Calculated properties

Task: estimate the LDA result for Hg2ZnTe3 (I-4m2, tetragonal).
Answer: Hill-averaged shear modulus G_H 17.07 GPa, polycrystalline Young's modulus (Hill) 46.01 GPa, C11 77.09 GPa, C12 30.26 GPa, C13 43.51 GPa and C33 64.00 GPa

Task: estimate the GFN1-xTB (tight binding) result for cubic titanium(IV) carbide ((001)-plane biaxial strain: -1.2%).
Answer: volume 9.7 Å3/atom
When unstrained TiC (Fm-3m) is measured, the volume is 10.13 Å³/atom (diffraction).

Q: What does LDA give for half-Heusler LuPdSb (F-43m, cubic) (remark: without LO-TO splitting)?
A: The maximum zone-center phonon frequency (no LO-TO splitting) is 168 cm-1.

Q: What does LDA give for CuCd (P4/mmm, tetragonal)?
A: The electronic density of states near the Fermi level (within about 0.2 eV) is 0.246 states/eV per atom and the mean carrier speed at the Fermi energy is 14.08 10⁵ m/s.

Task: estimate the GGA-PBEsol result for Rh (metallic rhodium).
Answer: electronic density of states near the Fermi level (within about 0.2 eV) 1.271 states/eV per atom, mean carrier speed at the Fermi energy 6.199 10⁵ m/s, Hill-averaged shear modulus G_H 175.1 GPa, polycrystalline Young's modulus (Hill) 439.0 GPa, C11 471.3 GPa and C12 210.0 GPa
Experiment gives it a shear modulus of 149.9 GPa, a Young's modulus of 386.4 GPa (298 K), a C11 of 413 GPa (fcc, 300 K) and a C12 of 194 GPa (single crystal).

Q: What does GGA-PBEsol give for Ta2Re3 (R-3m, rhombohedral) (remark: without LO-TO splitting)?
A: The maximum zone-center phonon frequency (no LO-TO splitting) is 200 cm-1.

Q: What does PBE0@PBE give for GaAlN2 (P4/mmm, tetragonal) (-1.5% [110] uniaxial strain)?
A: The computed minimum direct energy gap is 4.220 eV.

Q: What does GGA-PBEsol give for antifluorite dimagnesium stannide (Fm-3m, cubic) (remark: doubtful: differences from other cells or methods may come from unequal k-meshes, smearings or other settings)?
A: The bulk modulus K is 44 GPa.
In experiments on it, the bulk modulus is 41.3 GPa (Voigt average from measured stiffnesses).

Q: What does GGA-PBEsol give for Ga2AsN (P-4m2, tetragonal)?
A: The C44 is 69.01 GPa, the Poisson's ratio (Voigt–Reuss–Hill average) is 0.297, the empirical Vickers hardness estimate is 7.444 GPa, the polycrystalline longitudinal sound velocity is 5.434 km s⁻¹, the S-wave velocity of the polycrystalline material is 2.921 km s⁻¹ and the Debye temperature from elastic constants is 382.1 K.

Task: estimate the MACE-MPA-0 (machine-learned potential) result for Ga2AlAs2Sb (I-4m2, tetragonal).
Answer: bulk modulus K 59 GPa

Q: What does GGA-PBEsol give for alpha-NiS (P63/mmc) (-2.4% uniaxial strain along [1-100])?
A: The lattice constant a is 3.359 Å, the lattice constant c is 5.095 Å, the crystal density is 5.937 g/cm^3, the ⟨d_NN⟩ is 2.308 Å, the shortest center-to-vertex distance in the Ni coordination polyhedron is 2.308 Å and the maximum first-shell bond length around nickel is 2.548 Å.
As measured, unstrained NiS (NiAs type, P63/mmc) has a density of 5.5 g/cm³. As measured, unstrained NiS (β, hexagonal, P63/mmc) has a = 9.62 Å.

Task: estimate the r²SCAN result for TiNbAl2 (I4/mmm, tetragonal).
Answer: in-plane ρλ product 11.73 10⁻¹⁶ Ω m² and (ρλ)_c 11.00 10⁻¹⁶ Ω m²

Task: estimate the GGA-PBEsol result for rock salt rubidium fluoride.
Answer: volume 22.1 Å3/atom
When RbF (Fm-3m) is measured, the volume is 22.43 Å³/atom (diffraction).

Task: estimate the GGA-PBEsol result for L12 YPt3 (ε_biax = +2% in the (001) plane, all other strains zero).
Answer: in-plane ρλ product 10.79 10⁻¹⁶ Ω m², (ρλ)_c 10.75 10⁻¹⁶ Ω m², E_strained − E_unstrained 17.22 meV atom⁻¹ and mean in-plane normal stress in the tension-positive convention 7.711 GPa

Q: What does r²SCAN give for Ag2AuGe (F-43m)?
A: The volume is 17.6 Å3/atom.

Q: What does GGA-PBEsol give for CsCl-type CaPd (Pm-3m, cubic) (remark: doubtful)?
A: The mean carrier speed at the Fermi energy is 4.508 10⁵ m/s.

Q: What does PET-OMat-S (machine-learned potential) give for CaMg2Sb2 (P-3m1, trigonal) ((0001)-plane biaxial strain: -0.5%)?
A: The average κ_L at room temperature is 4.452 W m⁻¹ K⁻¹, the lattice thermal conductivity perpendicular to the c axis at room temperature is 4.480 W m⁻¹ K⁻¹, the c-axis phonon thermal conductivity κ_ph at room temperature is 4.395 W m⁻¹ K⁻¹ and the average lattice thermal conductivity of the isotopically pure crystal at room temperature is 4.495 W m⁻¹ K⁻¹.
As measured, unstrained CaMg2Sb2 (P-3m1) has a thermal conductivity of 4.55 W/(m K) (polycrystal, 295 K, laser flash).

Task: estimate the GGA-PBEsol result for In2AlN3 (I-4m2, tetragonal).
Answer: lowest optical phonon frequency at Γ (imaginary shown as negative) 103.8 cm-1, average κ_L at room temperature 70.48 W m⁻¹ K⁻¹, lattice thermal conductivity perpendicular to the c axis at room temperature 81.45 W m⁻¹ K⁻¹ and average lattice thermal conductivity of the isotopically pure crystal at room temperature 71.06 W m⁻¹ K⁻¹

Task: estimate the r²SCAN result for Ta2Nb3 (R-3m).
Answer: formation enthalpy 0.00 eV per atom

Task: estimate the PBEsol+SOC result for WNbC2 (P-6m2, hexagonal).
Answer: electronic density of states near the Fermi level (within about 0.2 eV) 0.519 states/eV per atom and mean carrier speed at the Fermi energy 3.648 10⁵ m/s

Task: estimate the GGA-PBEsol result for 3R-CuRhO2 ((0001)-plane biaxial strain: +1.6%).
Answer: E_strained − E_unstrained 3.212 meV atom⁻¹ and mean in-plane normal stress in the tension-positive convention 3.162 GPa

Task: estimate the SevenNet-0 (machine-learned potential) result for zinc blende aluminium nitride.
Answer: Hill-averaged shear modulus G_H 97.30 GPa, polycrystalline Young's modulus (Hill) 251.4 GPa, C11 268.8 GPa, C12 168.0 GPa, C44 150.8 GPa and Poisson's ratio (Voigt–Reuss–Hill average) 0.292
Measurements on AlN (P63mc) find a shear modulus of 131 GPa (ceramic, average over several tests, plate impact tests) and a Poisson's ratio of 0.25 (ceramic, hot-pressed). Measurements on AlN (hexagonal, P63mc) find a Young's modulus of 330 GPa.

Task: estimate the AM05 result for Cu (copper).
Answer: volume 11.3 Å3/atom
Experiment gives Cu (Fm-3m) a volume of 11.81 Å³/atom (diffraction).

Q: What does PW91 give for Pb2SSe (P3m1, trigonal)?
A: The computed E_gap is 1.16 eV.
Measurements on PbS0.5Se0.5 (alloy, Fm-3m) find a band gap of 0.33 eV (300 K).

Q: What does PET-MAD-S 1.6 (machine-learned potential) give for MgGeN2 (magnesium germanium nitride) (P3m1, trigonal)?
A: The volume is 12.0 Å3/atom.

Task: estimate the GGA-PBEsol result for Heusler VFe2Al.
Answer: bulk modulus K 240 GPa

Q: What does r²SCAN give for TaTiW2 (P4/mmm, tetragonal)?
A: The C13 is 189.9 GPa, the C33 is 311.7 GPa, the C44 is 65.97 GPa, the isotropically averaged Drude plasma energy is 7.944 eV, the Drude ħω_p (ab-plane component) is 7.868 eV and the Drude plasma energy ħω_p along the c axis is 8.094 eV.

Task: estimate the GGA-PBEsol result for SrGaSiH (P3m1, trigonal) ((0001)-plane biaxial strain: +3.6%) (remark: doubtful).
Answer: ⟨d_NN⟩ 2.132 Å, shortest center-to-vertex distance in the H coordination polyhedron 1.747 Å and maximum first-shell bond length around hydrogen 1.747 Å

Q: What does MS2 give for Heusler ScNi2Sn (Fm-3m)?
A: The electronic density of states near the Fermi level (within about 0.2 eV) is 0.607 states/eV per atom and the mean carrier speed at the Fermi energy is 3.934 10⁵ m/s.

Task: estimate the PET-OMAD-S+D3(BJ) (machine-learned potential) result for ZnO (F-43m) (+2% biaxial strain in the (001) plane, other dimensions held).
Answer: E_strained − E_unstrained 8.677 meV atom⁻¹ and mean in-plane normal stress in the tension-positive convention 5.735 GPa

Q: What does AM05 give for TiNbCN (P4/mmm, tetragonal)?
A: The electronic density of states near the Fermi level (within about 0.2 eV) is 0.376 states/eV per atom and the mean carrier speed at the Fermi energy is 7.253 10⁵ m/s.

Task: estimate the MS2 result for antifluorite dilithium selenide (Fm-3m, cubic) ((111)-plane biaxial strain: +1%).
Answer: E_strained − E_unstrained 0.864 meV atom⁻¹ and mean in-plane normal stress in the tension-positive convention 0.841 GPa